With r2SCAN+rVV10, we obtain for CuAlGeTe4 (I-4) a cell volume per atom of 29.1 A^3/atom.

With r²SCAN, we obtain for Cd5HgO6 (C2/m, No. 12) a cell volume per atom of 13.2 A^3/atom.

As measured, MgTa2O6 (P42/mnm) has a volume of 11.38 Å³/atom (diffraction). With r²SCAN, we obtain for MgTa2O6 (Pmn21) a cell volume per atom of 11.8 A^3/atom.

With r²SCAN, we obtain for BeGeN2 (I-42d, No. 122) a cell volume per atom of 9.2 A^3/atom.

When LaNbO4 (C2/c) is measured, the volume is 13.85 Å³/atom (diffraction). Calculations on LaNbO4 (P2/c) with r²SCAN yield a cell volume per atom of 13.8 A^3/atom.

Calculations on Cr4AlCuS8 (F-43m, No. 216) with r²SCAN yield a cell volume per atom of 17.5 A^3/atom.

Experimentally, BiSe (Fm-3m) has a volume of 26.87 Å³/atom (diffraction). With r2SCAN+rVV10, we obtain for nevskite (bismuth monoselenide) a cell volume per atom of 30.1 A^3/atom.

Experiment gives TaSe2 (P63/mmc) a volume of 21.75 Å³/atom (diffraction). Calculations on tantalum(IV) selenide (TaSe2) (P-6m2, No. 187) with r2SCAN+rVV10 yield a cell volume per atom of 22.3 A^3/atom.